First-principles data

Experimentally, NiSi (Pnma) has a = 5.186, b = 3.331, c = 5.625 Å (powder X-ray diffraction, on the paper's own axes) and a density of 5.86 g/cm³ (B31 (MnP type)). Calculations on B31 nickel monosilicide with r²SCAN yield a lattice constant a of 5.122 Å, a lattice constant b of 3.343 Å, a lattice constant c of 5.558 Å, a density of 6.056 g/cm³, a mean distance to the nearest neighbour of 2.263 Å and a shortest distance from Ni to its first shell of neighbours of 2.263 Å.